Calculated properties

ordered Cd₀.₅Zn₀.₅S₀.₅Se₀.₅ [P3m1, No. 156] by DFT (PBE) -> computed band-gap energy 0.7 eV; vs measured: Cd0.5Zn0.5S0.5Se0.5 (wurtzite, P63mc): band gap 2.43 eV (film, 300 K, optical transmission)
ordered Zr₀.₅Hf₀.₅O₂ [P-4m2, No. 115], ε_biax = +2% in the (001) plane, all other strains zero by DFT (PBEsol) -> computed band-gap energy 3.9 eV